{"compound": "rhombohedral InLi₃O₈V₂", "space_group": "R3, no. 146", "method": "DFT (r2SCAN)", "calculated min. direct gap [eV]": 3.47}
{"compound": "rhombohedral Li₂Mg₂O₃", "space_group": "R3̄m, no. 166", "method": "hybrid DFT (HSE06)", "calculated min. direct gap [eV]": 6.52}
{"compound": "CsPt2Te3", "space_group": "R-3m", "method": "hybrid DFT (HSE06)", "calculated min. direct gap [eV]": 1.11, "calculated fundamental gap including spin–orbit effects [eV]": 0.91}
{"compound": "orthorhombic SSc₄Se₅", "space_group": "F222, no. 22", "method": "hybrid DFT (HSE06)", "calculated min. direct gap [eV]": 1.46}
{"compound": "orthorhombic CuKSc₂Se₄", "space_group": "Cmcm, no. 63", "method": "hybrid DFT (HSE06)", "calculated min. direct gap [eV]": 1.72, "calculated fundamental gap including spin–orbit effects [eV]": 1.39}
{"compound": "orthorhombic Ba₂O₇Ra₂", "space_group": "Cmmm, no. 65", "method": "hybrid DFT (HSE06)", "calculated min. direct gap [eV]": 3.70}
{"compound": "orthorhombic antiperovskite Ba₃GeO", "method": "hybrid DFT (HSE06)", "calculated min. direct gap [eV]": 0.58, "measured": "optical gap 0.58 eV (at an unstated temperature, by diffuse reflectance, on a polycrystal)"}
{"compound": "tetragonal Bi₂O₇Sn₂", "space_group": "P4₁2₁2, no. 92", "method": "hybrid DFT (HSE06)", "calculated min. direct gap [eV]": 3.81, "calculated fundamental gap including spin–orbit effects [eV]": 3.31, "measured": "Bi2O7Sn2 (phase not stated): optical gap 2.79 eV (powder, direct-transition Tauc plot, UV-vis diffuse reflectance)"}
{"compound": "orthorhombic Ag₂O₃Si", "space_group": "Cmc2₁, no. 36", "method": "HSE06+D3", "calculated min. direct gap [eV]": 2.12, "calculated fundamental gap including spin–orbit effects [eV]": 1.75, "ρ [g/cm³]": 6.09, "formation energy with respect to competing phases [meV atom⁻¹]": 44, "measured": "Ag2O3Si (orthorhombic, P212121): density 6070 kg/m³"}
{"compound": "orthorhombic Be₂O₃Zn", "space_group": "Cmc2₁, no. 36", "method": "hybrid DFT (HSE06)", "calculated min. direct gap [eV]": 5.83}
{"compound": "defect chalcopyrite CdAl2S4", "space_group": "I-4", "method": "hybrid DFT (HSE06)", "calculated min. direct gap [eV]": 4.09, "calculated fundamental gap including spin–orbit effects [eV]": 4.03, "measured": "band gap 4.2 eV (tetragonal, approximate), band gap 3.82 eV (single crystal, 295 K, transmittance and reflectance)"}
{"compound": "HgCdP4", "space_group": "Pc", "method": "hybrid DFT (HSE06)", "calculated min. direct gap [eV]": 1.01, "calculated fundamental gap including spin–orbit effects [eV]": 1.02}
{"compound": "Si3C2N6", "space_group": "R-3c", "method": "hybrid DFT (HSE06)", "calculated min. direct gap [eV]": 3.25, "ρ [g/cm³]": 3.29, "formation energy with respect to competing phases [meV atom⁻¹]": 505}
{"compound": "CdGeO₃ ilmenite", "space_group": "R3̄, no. 148", "method": "hybrid DFT (HSE06)", "calculated min. direct gap [eV]": 3.54, "calculated fundamental gap including spin–orbit effects [eV]": 3.37, "ρ [g/cm³]": 6.85, "formation energy with respect to competing phases [meV atom⁻¹]": 24, "measured": "CdGeO3 (diopside type, C2/c): density 5.7 g/cm³ (direct density measurement)"}
{"compound": "monoclinic Ag₃S₂SbSe₂", "space_group": "C2, no. 5", "method": "hybrid DFT (HSE06)", "calculated min. direct gap [eV]": 1.08, "calculated fundamental gap including spin–orbit effects [eV]": 1.07}
{"compound": "orthorhombic BaO₇SrTa₂", "space_group": "Immm, no. 71", "method": "hybrid DFT (HSE06)", "calculated min. direct gap [eV]": 4.23, "calculated fundamental gap including spin–orbit effects [eV]": 3.75, "ρ [g/cm³]": 7.32, "formation energy with respect to competing phases [meV atom⁻¹]": -16}
{"compound": "trigonal CdI₄Zn", "space_group": "P3̄m1, no. 164", "method": "hybrid DFT (HSE06)", "calculated min. direct gap [eV]": 1.51, "calculated fundamental gap including spin–orbit effects [eV]": 0.87}
{"compound": "monoclinic CaO₃Pd", "space_group": "P2₁/m, no. 11", "method": "hybrid DFT (HSE06)", "calculated min. direct gap [eV]": 2.25, "calculated fundamental gap including spin–orbit effects [eV]": 1.77}
{"compound": "cubic AgIn₅Se₈", "space_group": "F4̄3m, no. 216", "method": "hybrid DFT (HSE06)", "calculated min. direct gap [eV]": 0.29, "calculated fundamental gap including spin–orbit effects [eV]": 0.11, "measured": "AgIn5Se8 (P-42m): band gap 1.1 eV (polycrystal, UV-vis absorption edge)"}
{"compound": "orthorhombic CLaNSi", "space_group": "Cmce, no. 64", "method": "hybrid DFT (HSE06)", "calculated min. direct gap [eV]": 1.50, "ρ [g/cm³]": 5.74}
{"compound": "AgBe2AlO4", "space_group": "P-3m1", "method": "hybrid DFT (HSE06)", "calculated min. direct gap [eV]": 4.00, "calculated fundamental gap including spin–orbit effects [eV]": 3.45}
{"compound": "trigonal CaLaLi₄SbSeTe₂", "space_group": "P3m1, no. 156", "method": "r²SCAN+rVV10", "calculated min. direct gap [eV]": 1.54}
{"compound": "rhombohedral B₃NaSn", "space_group": "R3̄m, no. 166", "method": "DFT (r2SCAN)", "calculated min. direct gap [eV]": 3.00}
{"compound": "tetragonal Al₄As₆MgSi", "space_group": "P4̄2₁m, no. 113", "method": "hybrid DFT (HSE06)", "calculated min. direct gap [eV]": 2.02, "calculated fundamental gap including spin–orbit effects [eV]": 1.94}
{"compound": "monoclinic O₆P₂Zn", "space_group": "C2/c, no. 15", "method": "hybrid DFT (HSE06)", "calculated min. direct gap [eV]": 6.84, "ρ [g/cm³]": 3.42, "formation energy with respect to competing phases [meV atom⁻¹]": 11, "measured": "O6P2Zn (amorphous): density 2.88 g/cm³ (melt-quenched glass)"}
{"compound": "tetragonal MgTe₂Zn", "space_group": "P4̄m2, no. 115", "method": "hybrid DFT (HSE06)", "calculated min. direct gap [eV]": 2.54}
{"compound": "AgCd2InS4", "space_group": "Cm", "method": "hybrid DFT (HSE06)", "calculated min. direct gap [eV]": 1.26, "calculated fundamental gap including spin–orbit effects [eV]": 1.25}
{"compound": "tetragonal AlPS₄", "space_group": "I4̄, no. 82", "method": "hybrid DFT (HSE06)", "calculated min. direct gap [eV]": 3.82, "ρ [g/cm³]": 2.23, "formation energy with respect to competing phases [meV atom⁻¹]": 40}
{"compound": "orthorhombic I₃Sm", "space_group": "Cmcm, no. 63", "method": "hybrid DFT (HSE06)", "remark": "4f levels left out", "calculated min. direct gap [eV]": 2.70, "calculated fundamental gap including spin–orbit effects [eV]": 2.31}
{"compound": "tetragonal AgAlMg₂S₄", "space_group": "I4̄2m, no. 121", "method": "hybrid DFT (HSE06)", "calculated min. direct gap [eV]": 3.79}
{"compound": "orthorhombic As₂Cs₂Ti", "space_group": "Ibam, no. 72", "method": "hybrid DFT (HSE06)", "calculated min. direct gap [eV]": 0.85, "calculated fundamental gap including spin–orbit effects [eV]": 0.85}
{"compound": "tetragonal LiPd₂ScTe₂", "space_group": "P4̄m2, no. 115", "method": "r²SCAN+rVV10", "calculated min. direct gap [eV]": 0.51}